As3B12BiP6Sb2 (space group Pm, no. 6) | rSCAN | calculated widest DOS gap near the Fermi level EF 0.677 eV | calculated HOMO-LUMO gap 0.677 eV
CrNaSSe (space group R3m, no. 160) | LDA+U | calculated widest DOS gap near the Fermi level EF 0.815 eV | calculated HOMO-LUMO gap 0.815 eV
BN (boron nitride), O_N in a sheet, 1/16 substitution | PBE0+D4 | calculated widest DOS gap near the Fermi level EF 5.711 eV | calculated HOMO-LUMO gap 0.000 eV | total spin magnetic moment of the cell 1 μ_B | max. atomic spin moment ms 0.051 μ_B
SiO2 (silicon(IV) oxide) (space group C2, no. 5), H_O (site 3 of 5), 1/16 substitution | HSE06@PBE | calculated widest DOS gap near the Fermi level EF 3.273 eV | calculated HOMO-LUMO gap 2.926 eV | total spin magnetic moment of the cell 1 μ_B | max. atomic spin moment ms 0.290 μ_B; vs measured: undoped SiO2 (amorphous): band gap = 8.9 eV (approximate)
AlCr4CuS8 (space group F-43m, no. 216) | HSE06 | calculated widest DOS gap near the Fermi level EF 1.556 eV | calculated HOMO-LUMO gap 1.556 eV | max. atomic spin moment ms 3.120 μ_B; vs measured: ordered moment = 2.2 μB (for Cr, 2 K, powder neutron diffraction)
Ag3Br2I (space group P-3m1, no. 164), neutral Ag_i, 24 atoms per supercell | LAK | calculated widest DOS gap near the Fermi level EF 1.382 eV | calculated HOMO-LUMO gap 0.000 eV
vacancy-ordered double perovskite rubidium hexaiodoplatinate(IV), Cl_I, 1/24 substitution | HSE06 | calculated widest DOS gap near the Fermi level EF 1.030 eV | calculated HOMO-LUMO gap 1.030 eV; vs measured: undoped Rb2PtI6 (Fm-3m): band gap = 1.33 eV (powder)
ordered Mg0.5Zn0.5Cl2, Cu_Zn in a sheet, x_Cu = 25% | HSE06+D3(BJ) | calculated widest DOS gap near the Fermi level EF 3.073 eV | calculated HOMO-LUMO gap 2.928 eV | total spin magnetic moment of the cell 1 μ_B | max. atomic spin moment ms 0.657 μ_B
hexagonal-diamond germanium (space group P6_3/mmc, no. 194), neutral v_Ge, 48 atoms per supercell | r²SCAN | calculated widest DOS gap near the Fermi level EF 0.215 eV | calculated HOMO-LUMO gap 0.000 eV
AlPS4 (aluminium thiophosphate) (space group I-4, no. 82), neutral v_S, 30 atoms per supercell | LDA | calculated widest DOS gap near the Fermi level EF 2.212 eV | calculated HOMO-LUMO gap 2.212 eV
ordered Sc0.8In0.2N (space group R-3m, no. 166) | GGA-PBEsol | calculated widest DOS gap near the Fermi level EF 0.409 eV | calculated HOMO-LUMO gap 0.409 eV
AlN (aluminium nitride), neutral v_N in a sheet, 32 atoms per supercell | optB88-vdW (remark: doubtful) | calculated widest DOS gap near the Fermi level EF 2.868 eV
SnGeO2 (space group P4/nmm), neutral Sn-on-Ge antisite, 32-atom cell | PBEsol0 | calculated widest DOS gap near the Fermi level EF 1.921 eV | calculated HOMO-LUMO gap 1.921 eV
Al3PAs2 (space group I-4m2), neutral As-on-Al antisite (next to 4 As), 30-atom cell | GGA-PBE | calculated widest DOS gap near the Fermi level EF 0.831 eV | calculated HOMO-LUMO gap 0.447 eV
ordered WSe1.25Te0.75 (space group P3m1, no. 156), I_Te (site 2 of 3), x_I = 11.1% | optB88-vdW | calculated widest DOS gap near the Fermi level EF 0.431 eV | calculated HOMO-LUMO gap 0.000 eV
ZrO2 (zirconium(IV) oxide) (space group P-3m1, no. 164) | AM05 | calculated widest DOS gap near the Fermi level EF 3.922 eV | calculated HOMO-LUMO gap 3.922 eV; vs measured: ZrO2 (P21/c): band gap = 5.5 eV